First-principles data

compound & symmetry & system & functional & result & experiment \\
\hline
zinc-blende indium phosphide & F$\bar{4}$3m & - & PBE & VRH Poisson's ratio 0.277; H$_{V}$ (empirical estimate) 4.725 GPa; longitudinal sound velocity v$_{l}$ (polycrystalline) 4.705 km/s; polycrystalline shear wave velocity 2.612 km/s; θ$_{D}$^el 290.9 K & Poisson's ratio = 0.36, Vickers hardness = 406 kgf/mm² (single crystal), longitudinal speed of sound = 5.13 km/s, transverse speed of sound = 3.1 km/s, Debye temperature = 425 K (quoted as acoustic-phonon Debye temperature, approximate) \\
rhombohedral AlBP$_{2}$ & R3m & under an applied pressure of 4.5 GPa & PBEsol & a 3.452 Å; unit-cell parameter c 17.70 Å; ρ 2.720 g cm⁻³; mean nearest-neighbour distance 2.054 Å; average of the 4 shortest interatomic distances from the Al site 2.266 Å & - \\
triclinic In$_{4}$NPAs$_{2}$ & P1 & - & PET-OMat-S (machine-learned potential) & bulk modulus B 59 GPa & - \\
orthorhombic scandium niobate & Cmmm & - & PBE & harmonic mean of the directional hole effective masses 2.024 m0 & - \\
cubic perovskite yttrium orthoaluminate & - & - & SevenNet-l3i5 (machine-learned potential) & formation energy -3.19 eV/atom & YAlO3 (perovskite, Pnma): formation enthalpy = -1813.4 kJ/mol, or -3.7589 eV/atom (298 K) \\
rhombohedral Sc$_{2}$RuFeO$_{6}$ & R3 & - & WC & magnetic moment per atom 0.38 Bohr magnetons per atom & - \\
trigonal WMoSe$_{4}$ & P$\bar{3}$m1 & - & HSE06@PBE & calculated minimum direct band gap 1.913 eV & WMoSe4 (alloy, P63/mmc): smallest direct gap = 1.6 eV (80 K, reflectance) \\
hexagonal ScBN$_{2}$ & P$\bar{6}$m2 & - & rev-vdW-DF2 & formation energy -0.04 eV/atom & - \\